Benchmark for Ca2CoTeO6 (P21/c)

### Highest zone-center phonon (calculated without LO-TO splitting)
| source | value | notes |
|---|---|---|
| SevenNet-0 (machine-learned potential) | 649.3 cm⁻¹ | calculated |
| r2SCAN+U | 707 cm⁻¹ | calculated |
| PBEsol | 614.2 cm⁻¹ | calculated |
| lab | 725 cm⁻¹ | powder, 295 K, unpolarised Raman scattering |